DFT results

Within DFT (r2SCAN), YHf2NbO8 (space group C2) is found to have a volume of 11.7 Å³/atom.
Ba8(O2)9 (space group Fmmm) was studied in DFT (r2SCAN), where its volume equals 16.3 Å³/atom.
KCu3S2 (space group C2/m) was studied in hybrid DFT (HSE06), where its calculated band gap equals 1.56 eV. In the lab, KCu3S2 (C2/m) shows a band gap of 1.46 eV (powder, UV-vis absorption).
Within DFT (PBE), NaCu3O4 (space group Pm-3n) (compare: mixture) is found to have a band gap in PBE of 0.00 eV.
K2P4S11 (space group P1) was studied in hybrid DFT (HSE06), where its calculated band gap equals 2.69 eV.
Within DFT (PBE), Cs2Au2Hg (space group I4/mmm) is found to have a volume of 52.0 Å³/atom.
Within DFT (r2SCAN), LiPdPb (space group P6_3/mmc) is found to have a density of 9.45 g/cm³, an energy above competing phases of -13 meV/atom, a cohesive energy of 3.25 eV/atom and a states at Fermi level of 0.33 per eV per atom.
Within PBEsol against the same mixture, HfZr5Ir3 (space group Fmmm) (compare: mixture) is found to have an energy in PBEsol above the mixture of its competing phases of 9 meV per atom.
Within PBEsol+U+V (U and V by linear response), MgMnCl4 (space group P2/m) (element: Mn) is found to have a band gap by PBEsol+U+V of 4.63 eV.
Bi2Th3O8I2 (space group I4/mmm) was studied in DD-r2SCANH with spin-orbit coupling, where its excess of the least direct gap over the band gap by DD-r2SCANH equals 0.16 eV.
Within DFT (r2SCAN), La11Co5Zn3 (space group Cm) is found to have a density of 6.73 g/cm³, a cohesive energy of 3.80 eV/atom and a states at Fermi level of 0.83 per eV per atom.
LiTi2O4 (space group R-3m) was studied in r2SCAN+U, where its density equals 3.69 g/cm³.
Within r2SCAN+U+rVV10 fit to orders, Monte Carlo, cobalt(II) iodide (space group Pna2_1) (transition: Néel) is found to have a Néel temperature by the fit to orders of 79 K. Experiment gives CoI2 (CdI2 type, P-3m1) a Néel temperature of 12 K.
manganese copper nitride (space group P4/mmm) was studied in DFT (r2SCAN), where its largest atomic moment equals 3.44 μB, its magnetisation equals 0.00 T, its size of the spin polarisation at Fermi level equals 0.0 % and its lead of parallel spins over the best other order equals -197 meV per magnetic atom. In experiments on it, the ordered moment is 2.85 μB (tetragonal, for Mn, Mn I and II sites, approximate).
Within DFT (r2SCAN), Sc6ZnGa (space group Fm-3m) is found to have a volume of 21.1 Å³/atom.
Within r2SCAN+U, NiFe3O5F (space group C2) is found to have a volume of 10.3 Å³/atom.